HgGaSbTe (space group R3m) by HSE06+D3 => atomic volume 30.3 A^3/atom
uranium cobalt silicide (U2Co3Si) (space group P6_3/mmc) by r2SCAN => atomic volume 14.1 A^3/atom
La4AgTe3 (space group Pm-3m) by r2SCAN => atomic volume 33.8 A^3/atom
spinel CdCr2Se4 (space group Fd-3m) by r2SCAN+rVV10 => atomic volume 22.3 A^3/atom; vs measured: volume = 22.07 Å³/atom (diffraction)
Na2GeO3 (space group Cmc2_1) by r2SCAN => atomic volume 13.7 A^3/atom; vs measured: volume = 13.78 Å³/atom (diffraction)
Cr-Pt compound CrPt5 (space group Cmmm) by r2SCAN+rVV10 => atomic volume 14.8 A^3/atom
indium gallium telluride (InGaTe3) (space group Cc) by PBEsol => atomic volume 32.8 A^3/atom
BaSrHfNbO6 (space group F-43m) by r2SCAN => atomic volume 13.9 A^3/atom
ThCr2Si2-type SrCo2Si2 by r2SCAN => atomic volume 16.6 A^3/atom
Cr2SiO4 (space group Fddd) by r2SCANh => atomic volume 10.9 A^3/atom; vs measured: volume = 10.89 Å³/atom (diffraction)
LaVO4 (space group P21/c) by r2SCAN => atomic volume 13.9 A^3/atom; vs measured: volume = 13.91 Å³/atom (diffraction)
CdSe2O5 (space group C2/c) by r2SCAN => atomic volume 15.2 A^3/atom; vs measured: volume = 14.89 Å³/atom (298 K, diffraction)
magnesium gallium nitride (Mg4Ga2N) (space group I4_1/amd) by r2SCAN => atomic volume 16.1 A^3/atom
Ti-Nb-Mo compound Ti2Nb8Mo (space group C2/m) by r2SCAN => atomic volume 17.6 A^3/atom
lanthanum bismuth telluride (La3Bi2Te) (space group C2/m) by r2SCAN => atomic volume 36.0 A^3/atom
Ba-Pt-Zn compound BaPtZn3 (space group Imma) by r2SCAN => atomic volume 22.5 A^3/atom
Na-Ba-Cd compound NaBa4Cd3 (space group P4/mmm) by r2SCAN => atomic volume 41.5 A^3/atom
NiAs-type PdSb by r2SCAN => atomic volume 20.7 A^3/atom; vs measured: volume = 20.10 Å³/atom (diffraction)
La5CO4 (space group Immm) by r2SCAN => atomic volume 17.9 A^3/atom
BaPbSi2O6 (space group Cmcm) by r2SCAN => atomic volume 15.7 A^3/atom; vs measured: volume = 15.51 Å³/atom (296 K, diffraction)
hexagonal InGaO3 (space group P6_3/mmc), without spin polarization by r2SCAN => atomic volume 11.5 A^3/atom; vs measured: InGaO3 (P63/mmc): volume = 11.42 Å³/atom (diffraction)
tetragonal TlSe (space group I4/mcm) by HSEsol => atomic volume 27.7 A^3/atom; vs measured: volume = 28.02 Å³/atom (diffraction)
LiTaTeO6 (space group R3) by r2SCAN+rVV10 => atomic volume 11.2 A^3/atom
sodium palladium oxide (Na2PdO2) (space group Immm) by HSE06+D3 => atomic volume 12.8 A^3/atom
zinc beryllium oxide (ZnBeO2) (space group Pna2_1) by HSEsol => atomic volume 8.8 A^3/atom
Rb2SeO4 (space group Pnma) by r2SCAN => atomic volume 18.9 A^3/atom; vs measured: volume = 19.18 Å³/atom (diffraction)
Na2Mn(SO4)2 (space group C2/c) by r2SCAN+U => atomic volume 12.2 A^3/atom
Ca2Ni5Cu12 (space group R-3m) by r2SCAN => atomic volume 13.1 A^3/atom
Mg-Ni-Pt compound MgNi4Pt (space group F-43m) by r2SCAN => atomic volume 12.3 A^3/atom
Sr-Pt-Zn compound Sr2PtZn3 (space group Fmmm) by r2SCAN => atomic volume 24.1 A^3/atom
Tb-Ga compound TbGa (space group Cmcm) by r2SCAN => atomic volume 24.0 A^3/atom; vs measured: volume = 24.13 Å³/atom (diffraction)
scandium gold oxide (Sc3AuO) (space group I4/mcm) by r2SCAN+rVV10 => atomic volume 16.4 A^3/atom